{"formula": "LiGeSb", "sg": "F-43m, cubic", "xc": "r2SCAN, for the best-conducting or the mean polarisation", "energy of the lowest plasmon for the best-conducting or the mean polarisation [eV]": 5.05}
{"formula": "SrPdBi", "sg": "Pnma, orthorhombic", "xc": "r2SCAN+rVV10", "highest plasma frequency [eV]": 3.99, "ratio of the highest to the middle plasma frequency": 1.4}
{"formula": "C54 TiGe2", "xc": "r2SCAN+rVV10", "volume [Å³ per atom]": 16, "experimental value": "volume 15.97 Å³/atom (diffraction)"}
{"formula": "Li2MgZnSb2", "sg": "I-42d, tetragonal", "xc": "DFT (r2SCAN)", "density-of-states mass of the electrons [mₑ]": 0.53, "electron mass in the lightest direction [mₑ]": 0.32, "electron mass in the heaviest direction [mₑ]": 0.39, "electrons' distance to the next band at their edge [eV]": 0.35, "density-of-states mass of the holes [mₑ]": 1.34, "hole mass in the lightest direction [mₑ]": 0.37}